Nb1 O10 Ta3 (Cm, no. 8), -0.8% isotropic strain within the (001) plane by evGW@r2SCAN => theoretical E_gap 4.07 eV
V4Nb (R-3m) by r2SCAN meta-GGA => theoretical E_gap 0.00 eV
Al7 As8 Sb1 (Pmm2, no. 25) by HSE06 hybrid DFT => theoretical E_gap 0.00 eV
Al4 As8 B3 Ga1 (Cm, no. 8), lattice fixed to that of GaAl4B3P8 by r2SCAN+D4 => theoretical E_gap 0.67 eV
Li2ZnGeSe4 (Pmn21) by evGW0@r2SCAN => theoretical E_gap 3.09 eV [experimental value: Li2ZnGeSe4 (monoclinic, Pc): band gap 1.86 eV]
Ge1 S2 (P42/nmc, no. 137) by DFT-LDA => theoretical E_gap 0.94 eV [experimental value: Ge1 S2 (amorphous): optical gap 3.07 eV]
sanmartinite (ZnWO4), at 10 GPa by HSE06 hybrid DFT => theoretical E_gap 4.44 eV
Mg2 Mn4 S1 Se4 Te1 (Cm, no. 8) by M06-SX => theoretical E_gap 2.28 eV
Cd2 Hg3 Se5 (I-4m2, no. 119) by r2SCAN0 => theoretical E_gap 1.14 eV
B2 F2 O3 Sn1 (P31m, no. 157) by TASK => theoretical E_gap 6.20 eV [experimental value: band gap 5.1 eV (powder, UV-vis reflectance)]
La2 O7 Zr2 (P21, no. 4) by HSE06 hybrid DFT => theoretical E_gap 5.54 eV
As1 C2 Mn4 Ni1 (P-6m2, no. 187) by HISS => theoretical E_gap 0.00 eV
Mg5HgS4Se2 (P3m1), -1.5% biaxial strain in the (11-20) plane by DFT-LDA => theoretical E_gap 1.13 eV
ZrMo2SnSe8 (P2/m), at 4 GPa by r2SCAN+rVV10 => theoretical E_gap 0.00 eV
Mg1 Ni2 O4 (Cmcm, no. 63) by HSE06 hybrid DFT => theoretical E_gap 0.00 eV
Pb2Li2STeF2 (P4mm), on the lattice of Ba2Li2STeF2 by r2SCAN+rVV10 => theoretical E_gap 1.22 eV
Ni1 V3 (Pm-3n, no. 223) by LDA (VWN) => theoretical E_gap 0.00 eV [experimental value: band gap 0 eV (A15, a metal, no gap)]
Ge1 Ru3 Si2 Zr3 (P-62c, no. 190) by BEEF-vdW => theoretical E_gap 0.00 eV
C1 S1 Ta2 (P63/mmc, no. 194) by DFT (PBEsol) => theoretical E_gap 0.00 eV
VTiNbS6 (Cm) by vdW-DF-cx => theoretical E_gap 0.00 eV
Ba1 Fe1 O6 Sc2 (R-3, no. 148) by r2SCAN meta-GGA (remark: doubtful) => theoretical E_gap 0.65 eV
LiNbO3-type MgTiO3 (R3c, no. 161) by DFT (PBEsol) => theoretical E_gap 3.47 eV [experimental value: MgTiO3 (geikielite, R-3): band gap 3.7 eV]
Co1 S4 Ti2 (C2/m, no. 12), at 6 GPa by HSE06 hybrid DFT => theoretical E_gap 0.00 eV
Mg1 O6 V2 Zr1 (R3, no. 146), ferromagnetic (10-10) planes stacked antiferromagnetically by HSE06 hybrid DFT => theoretical E_gap 2.85 eV
B1 Ga1 In2 N4 (R3m, no. 160) by HSE06 hybrid DFT => theoretical E_gap 1.46 eV
Co1 Mo1 Pt2 (Pmm2, no. 25), parallel (FM) spin order by HSE06 hybrid DFT => theoretical E_gap 0.00 eV
PbCd2Se2Te (P3m1), on the lattice of PbSn2Se2Te by r2SCAN meta-GGA (remark: doubtful) => theoretical E_gap 0.47 eV
tetradymite (Bi2Te2S) (R-3m), +4.5% shear strain between [1-100] and [0001] by M06-SX => theoretical E_gap 0.81 eV [experimental value: unstrained Bi2Te2S (R-3m): band gap 0.22 eV (polycrystal, from the Seebeck coefficient against temperature)]
C2H8N4O3 (P21/c, no. 14), at 1.5 GPa by DSH => theoretical E_gap 9.29 eV
Ni1 Si1 V1 (Pnma, no. 62), under uniaxial strain of -2.4% in the [001] direction by PBEsol+DMFT => theoretical E_gap 0.00 eV
Ga2 Hf1 Mg1 O6 (R3, no. 146), under uniaxial strain of +3% in the [0001] direction by DD-r2SCANH => theoretical E_gap 6.22 eV
Rh (Fm-3m), -1.2% uniaxial strain along [111] by TM => theoretical E_gap 0.00 eV [experimental value: unstrained Rh (Fm-3m): band gap 0 eV (a metal, no gap)]